DFT results

Tc$_2$Si (space group Pnma)
functional: the RPA on the bulk modulus (on r2SCAN's orbitals)
bulk modulus by the RPA: 270.7 GPa

LiAlTiO$_4$ (space group Imma)
functional: the RPA on the bulk modulus (on r2SCAN's orbitals)
bulk modulus by the RPA: 149 GPa

ScCu$_2$Si$_2$ (space group I4/mmm)
functional: the RPA on the bulk modulus (on r2SCAN's orbitals)
bulk modulus by the RPA: 125.5 GPa

Y$_4$ZnSe$_3$ (space group I4/mmm)
functional: the RPA on the bulk modulus (on r2SCAN's orbitals)
bulk modulus by the RPA: 76.5 GPa

silicon monoselenide (space group Fm$\bar{3}$m)
functional: the RPA on the bulk modulus (on r2SCAN's orbitals)
bulk modulus by the RPA: 63.3 GPa

ZrNb$_3$C$_4$ (space group R$\bar{3}$m)
functional: the RPA on the bulk modulus (on r2SCAN's orbitals)
bulk modulus by the RPA: 294 GPa

Ti$_2$SnO$_6$ (space group P$\bar{3}$1m)
functional: the RPA on the bulk modulus (on r2SCAN's orbitals)
bulk modulus by the RPA: 226 GPa

V5P2N (space group Pbam)
functional: the RPA on the bulk modulus (on r2SCAN's orbitals)
bulk modulus by the RPA: 208 GPa

face-centered cubic iridium
functional: the RPA on the bulk modulus (on r2SCAN's orbitals)
bulk modulus by the RPA: 360 GPa
experiment: bulk modulus 383 GPa (fcc, powder, 300 K, diamond-anvil cell x-ray diffraction)

hexagonal tantalum disilicide
functional: the RPA on the bulk modulus (on r2SCAN's orbitals)
bulk modulus by the RPA: 193 GPa
experiment: bulk modulus 192.5 GPa (295 K, resonant ultrasound spectroscopy)

Pd$_2$B (space group Pnnm)
functional: the RPA on the bulk modulus (on r2SCAN's orbitals)
bulk modulus by the RPA: 192 GPa

Re$_2$C (space group P6$_3$/mmc)
functional: the RPA on the bulk modulus (on r2SCAN's orbitals)
bulk modulus by the RPA: 403 GPa
experiment: bulk modulus 375 GPa (single crystal, single-crystal XRD under compression)

InSn$_3$Te$_4$ (space group P4/mmm)
functional: the RPA on the bulk modulus (on r2SCAN's orbitals)
bulk modulus by the RPA: 46.6 GPa

Cu2Al2Se3S (space group C2)
functional: the RPA on the bulk modulus (on r2SCAN's orbitals)
bulk modulus by the RPA: 75.3 GPa

double perovskite calcium magnesium tungstate
functional: the RPA on the bulk modulus (on r2SCAN's orbitals)
bulk modulus by the RPA: 150.8 GPa

ordered In$_{0.5}$Ga$_{1.5}$O$_3$ (space group P$\bar{1}$)
functional: the RPA on the bulk modulus (on r2SCAN's orbitals)
bulk modulus by the RPA: 164.2 GPa

LaRh2B2C (space group I4/mmm)
functional: the RPA on the bulk modulus (on r2SCAN's orbitals)
bulk modulus by the RPA: 198 GPa

MgCdO2 (space group R-3m)
functional: the RPA on the bulk modulus (on r2SCAN's orbitals)
bulk modulus by the RPA: 156 GPa

CuZn$_2$AlS$_4$ (space group I$\bar{4}$2m)
functional: the RPA on the bulk modulus (on r2SCAN's orbitals)
bulk modulus by the RPA: 79.3 GPa

rock-salt strontium monotelluride (space group Fm$\bar{3}$m)
functional: the RPA on the bulk modulus (on r2SCAN's orbitals)
bulk modulus by the RPA: 37 GPa
experiment: bulk modulus 40 GPa

ordered MgSnAs$_{0.5}$P$_{1.5}$ (space group C2)
functional: the RPA on the bulk modulus (on r2SCAN's orbitals)
bulk modulus by the RPA: 65.1 GPa

ordered Hf$_{0.5}$Ti$_{0.5}$C (space group I4$_1$/amd)
functional: the RPA on the bulk modulus (on r2SCAN's orbitals)
bulk modulus by the RPA: 248 GPa

Ca$_3$GaN (space group Pm$\bar{3}$m)
functional: the RPA on the bulk modulus (on r2SCAN's orbitals)
bulk modulus by the RPA: 54.3 GPa

orthorhombic AuCa₂N (space group Cmcm, orthorhombic)
functional: the RPA on the bulk modulus (on r2SCAN's orbitals)
bulk modulus by the RPA: 65 GPa